{"compound": "Co3Ti", "space_group": "I4/mmm", "experimental value": "Co3Ti (Pm-3m): volume 11.80 Å³/atom (diffraction)", "method": "PBE", "volume [Å³/atom]": 11.8}
{"compound": "TaBiSe4", "space_group": "Cmmm", "method": "PBE", "density of states within about 0.2 eV of the Fermi level [states/eV per atom]": 0.220}